DFT results

When hexagonal Pd₃Ge₂ in #187 is calculated with DFT (PBE), the density of states within about 0.2 eV of the Fermi energy is 0.498 states/eV per atom. When monoclinic Sn₅Ge in #8 (+3.6% (010) biaxial strain, out-of-plane dimension fixed) is calculated with TPSS, the density of states within about 0.4 eV of the Fermi energy is 0.129 states/eV per atom. We ran GLLB-SC on rock-salt RbI in #225 and found that its calculated electronic band gap is 7.35 eV. In experiments on RbI (Fm-3m), the band gap is 6.1 eV (rocksalt). We ran PBE0@PBE on monoclinic K₄Na₄SiGe₃As₈ in #5 and found that its calculated minimum direct band gap is 2.142 eV. We ran Tersoff (force field) on rhombohedral GeSi₃ in #160 and found that its volume per atom is 20.6 Å^3/atom. When rhombohedral InGaAl₂O₆ in #146 (-3.6% (10-10) biaxial strain, out-of-plane dimension fixed) is calculated with MACE-MPA-0 (machine-learned potential), the E_strain is 40.49 meV/atom and the mean in-plane normal stress in the tension-positive convention is -19.50 GPa. We ran DFT (PBE) on tetragonal Hf₂Zr₂NbN₅ in #139 ((110) plane strained biaxially by +2%) (remark: doubtful) and found that its E_strain is 16.96 meV/atom. We ran DFT (PBE) on trigonal Y₂PTe₂S in #164 (P = 2 GPa) and found that its density of states within about 0.2 eV of the Fermi energy is 0.889 states/eV per atom. We ran rev-vdW-DF2 on 2H-WTe₂ in #194 and found that its calculated electronic band gap is 0.78 eV. Experimentally, WTe2 (1T', 6-layer polytype) has a band gap of 0.06 eV (quantum spin Hall monolayer on bilayer graphene/6H-SiC, ARPES). When hexagonal HgZnSe₂ in #186 (fixed HgZnS₂ cell) is calculated with Stillinger-Weber (force field), the modulus of rigidity (Hill average) is 23.58 GPa, the Hill Young's modulus E_H is 65.10 GPa, the elastic stiffness c11 is 105.4 GPa, the elastic stiffness c12 is 68.95 GPa, the elastic stiffness c13 is 84.74 GPa and the elastic stiffness c33 is 165.2 GPa. We ran DFT (PBE) on tetragonal Cu in #139 (remark: doubtful: it includes the strain energy of another functional's geometry) and found that its energy relative to the body-centred cubic (bcc) structure is -1.54 meV/atom. We ran r2SCAN meta-GGA on orthorhombic SrMn₂Nb₂O₉ in #36 and found that its net spin moment is 0.57 μB per atom. When trigonal ScIn₂YN₄ in #156 ((11-20) plane strained biaxially by +1.5%) is calculated with MACE-MPA-0+D3(BJ) (machine-learned potential), the E_strain is 3.164 meV/atom and the mean in-plane normal stress in the tension-positive convention is 2.204 GPa. We ran PET-OMat-S (machine-learned potential) on orthorhombic TiGeSi in #22 and found that its formation energy per atom is -0.46 eV per atom. We ran HSE06 hybrid DFT on RuNiSi2 in P21 (+2% uniaxial strain along [010], other dimensions held) (remark: doubtful: the gap is so narrow that the bands may be crossed or inverted) and found that its calculated minimum direct band gap is 0.449 eV. When cubic WNi₂Al in #225 (P = 8 GPa) is calculated with DFT (PBEsol), the volume per atom is 12.1 Å^3/atom. When Sn5S2SeTe2 in I4mm (on the lattice of Pb5S2SeTe2) is calculated with DFT (PBE), the orientationally averaged effective hole mass (harmonic average) is 0.440 mₑ. When hexagonal Li₂Co₃NbO₈ in #186 is calculated with PBE+U, the volume per atom is 9.7 Å^3/atom. We ran MACE-MPA-0 (machine-learned potential) on tetragonal ScIrSi₃ in #107 and found that its formation energy per atom is -0.64 eV per atom. We ran PET-OMat-S (machine-learned potential) on monoclinic Ni₂InSb in #4 (remark: doubtful: it relaxed to a cell whose proportions differ from the given one's by over 8%; without LO-TO splitting) and found that its maximum zone-center phonon frequency (no LO-TO splitting) is 215 cm⁻¹. We ran AM05 on orthorhombic Sr₂HfZrO₆ in #38 (remark: doubtful) and found that its orientationally averaged effective hole mass (harmonic average) is 1.336 mₑ. We ran DFT (PBEsol) on cubic CdZnGa₄O₈ in #216 (uniaxial strain ε = +2.4% along [110]) and found that its E_strain is 3.301 meV/atom and its σ_uniaxial (tensile > 0) is 4.151 GPa. When V2SnSiH2 in Pmm2 is calculated with PET-OMat-S (machine-learned potential) (remark: without LO-TO splitting), the maximum zone-center phonon frequency (no LO-TO splitting) is 1497 cm⁻¹. When trigonal B₂AlP₂As in #156 (uniaxial strain ε = +1.2% along [0001]) is calculated with PET-MAD-S 1.6 (machine-learned potential), the volume per atom is 15.2 Å^3/atom. We ran DFT (PBE) on tetragonal Li₂SrGeS₄ in #121 ((001) plane strained biaxially by +0.8%) and found that its effective mass of electrons is 0.43 mₑ. We ran mBJ on YAlGa2N4 in I-4 (-0.8% uniaxial strain along [001]) and found that its orientationally averaged effective hole mass (harmonic average) is 1.937 mₑ. We ran r2SCAN meta-GGA on monoclinic Li₂MnFeO₄ in #15 and found that its highest spin moment of any atom is 4.080 μB. We ran DFT (PBEsol) on tetragonal Ba₂TiRuO₆ in #123 ((001) plane strained biaxially by -1%) and found that its strain component in the direction normal to (001) is 0.703 %. When cubic BaTiO₃ in #221 (+1.2% shear deformation between [001] and [110]) is calculated with DFT (PBEsol), the E_strain is 0.595 meV/atom and the tangential stress is 1.514 GPa. When monoclinic CaCd₂ZnO₄ in #8 is calculated with MACE-MPA-0 (machine-learned potential), the formation energy per atom is -1.69 eV per atom. When rhombohedral InAl₃O₆ in #148 is calculated with DFT (PBE), the crystallographic density D_x is 4.935 g cm⁻³, the mean NN distance is 1.914 Å, the a-axis lattice constant is 5.002 Å, the lattice parameter c is 27.18 Å and the avg. NN distance at the Al site (6 neighbors) is 1.965 Å. When rhombohedral KTiS₂ in #166 ((11-20) plane strained biaxially by +1.5%) is calculated with DFT (PBE), the volume per atom is 21.6 Å^3/atom.